At the PBEsol level, trigonal La1 O6 Sb1 Sn1 in P312 shows a static dielectric constant κ of 15.
According to LDA, CuAlS2 in C2 (remark: doubtful: it includes the strain energy of another functional's geometry) has an enthalpy of formation of -0.7 eV per atom.
According to r2SCAN, tetragonal Si1 Ti1 Zn2 in P4/mmm (-2% biaxial strain in the (001) plane) has a perpendicular strain ε⊥ along the (001) normal of 1.239 %.
At the BLYP level, orthorhombic Ca4 O1 S3 in Pmn21 shows an atomic volume of 27 Å³/atom.
According to PBEsol, tetragonal Mo1 Sb2 Ti5 in P-4m2 has an enthalpy of formation of -0.4 eV per atom.
In experiments on Al1 Cu1 Se2 (I-42d), the volume is 21.54 Å³/atom (diffraction). According to SevenNet-0 (machine-learned potential), trigonal Al1 Cu1 Se2 in P3m1 has an atomic volume of 22 Å³/atom.
According to PBEsol, tetragonal Al1 Re1 Si1 in I4mm has an atomic volume of 13 Å³/atom.
At the HSE06 level, monoclinic Ge2 Se3 Sn2 Te1 in Pm (+4.5% uniaxial strain along [010]) shows a calculated bandgap energy of 1.0 eV.
At the OFR2 level, tetragonal Ni2 Si2 Yb1 in I4/mmm (+1.5% biaxial strain in the (100) plane) (remark: 4f levels left out) shows a calculated bandgap energy of 0.0 eV.
According to HSE06, cubic Al2 Co1 Fe1 in Fm-3m (at 10 GPa) has a calculated bandgap energy of 0.0 eV.
According to r²SCAN+rVV10, MnC2 in P6/mmm (on the lattice of MnB2) has a magnetic moment of 0.0 μ_B/atom.
According to HSE06, monoclinic Co1 In1 Si1 in P21/m (+2% biaxial strain in the (010) plane) has a lowest zone-center optical phonon frequency (negative if imaginary) of 105.7 1/cm.
At the PBEsol level, orthorhombic Ge1 Si1 in Imm2 (-2.4% biaxial strain in the (001) plane) shows a lowest zone-center optical phonon frequency (negative if imaginary) of 89.60 1/cm.
According to PBEsol+SOC, VTl2F4 in I4/mmm (+2.4% biaxial strain in the (001) plane) has a N(E) within ~0.2 eV of EF of 0.421 states/eV per atom, a largest on-site spin moment of 2.524 μB and a maximum absolute local orbital moment of 0.044 μB.
At the HSE06+D3(BJ) level, orthorhombic Cu2 O3 Si1 in Cmc21 (+0.8% biaxial strain in the (100) plane) shows a calculated Eg^dir of 2.800 eV, an E_strained − E_unstrained of 1.567 meV/atom and a mean biaxial stress (tension positive) of 2.630 GPa.
At the PBEsol level, monoclinic Ca1 Cl1 O2 Sb1 in P21/m (+2% biaxial strain in the (001) plane, other dimensions held) shows a calculated bandgap energy of 3.3 eV.
According to PET-OMAD-S (machine-learned potential), rhombohedral As2 B3 In2 P3 in R3m has an atomic volume of 17 Å³/atom.
Measurements on NbB (Cmcm) find a = 3.298, b = 8.724, c = 3.166 Å (diffraction, on the paper's own axes). Measurements on unstrained NbB (Cmcm) find a density of 7.5 g/cm³ (theoretical (X-ray) density). According to r2SCAN, CrB-type NbB in Cmcm (-0.8% biaxial strain in the (001) plane) has a unit-cell edge length a of 3.272 Å, a cell length b of 8.674 Å, a lattice parameter c of 3.180 Å, a theoretical density of 7.633 g/cm³, a ⟨dNN⟩ of 2.146 Å and a shortest B–X distance (X in the first shell) of 1.891 Å.
At the PBEsol level, hexagonal Ag3 Pd1 in P63/mmc shows a phonon-limited basal-plane resistivity at 300 K of 2.151 μΩ-cm, a ρc (phonon-limited, 300 K) of 1.986 μΩ-cm, a λ of 0.095 and a mean free path le of conduction electrons at 300 K of 49.99 nm.
According to LDA, trigonal Al2 C2 Sr1 in P-3m1 has an enthalpy of formation of -0.2 eV per atom.
At the r²SCAN+SOC level, monoclinic Ge1 Pd5 in C2/m shows an atomic volume of 15 Å³/atom.
At the r²SCAN+D3(BJ)-ATM level, orthorhombic Ca1 Mg1 O2 in Pmmn (+2.4% biaxial strain in the (001) plane, other dimensions held) (remark: without LO-TO splitting) shows a highest optical phonon frequency at Γ of 530 1/cm.
According to PBEsol, cubic Cu1 La1 Ni4 in F-43m has an atomic volume of 14 Å³/atom.
According to r²SCAN+D3(BJ), trigonal F2 Ge1 N2 Sr2 in P-3m1 has a static dielectric constant κ of 7.
At the PET-OMat-S (machine-learned potential) level, D022 VNi3 in I4/mmm (+2.25% shear strain between [100] and [001]) shows a lowest zone-center optical phonon frequency (negative if imaginary) of 201.5 1/cm.
According to vdW-DF-C09, monoclinic Br1 Cl2 O1 Sb1 in C2/m has a lowest zone-center optical phonon frequency (negative if imaginary) of 37.90 1/cm.
According to r2SCAN, cubic Ca3 Mg1 in Pm-3m has an atomic volume of 37 Å³/atom.
At the r2SCAN level, scheelite-type BaMoO4 in I41/a shows a Voigt–Reuss–Hill shear modulus of 25.84 GPa, an isotropic Young's modulus in the Voigt–Reuss–Hill (VRH) scheme of 68.33 GPa, a C11 of 98.04 GPa, a C12 of 57.18 GPa and a C13 of 45.51 GPa.
According to r2SCAN, rhombohedral C3 Mo1 Ta2 W1 in R3m has a theoretical density of 13.66 g/cm³, a ⟨dNN⟩ of 2.155 Å, a unit-cell edge length a of 3.078 Å, a lattice parameter c of 30.13 Å and an average of the 6 shortest interatomic distances from the Mo site of 2.188 Å.
According to vdW-DF-cx, monoclinic Be1 Hg1 S3 Te2 Zn3 in Cm (remark: doubtful: it includes the strain energy of another functional's geometry) has an enthalpy of formation of -0.5 eV per atom.
According to rVV10, tetragonal F4 In2 Sr1 in I4/mmm has a C13 of 17.03 GPa, a C33 of 33.45 GPa, a C44 of 18.88 GPa and a Poisson's ratio (Voigt–Reuss–Hill average) of 0.249.
At the revTPSS level, orthorhombic Cl4 Ge1 Na2 in Cmmm (remark: doubtful) shows an average electron effective mass of 0.73 m_0.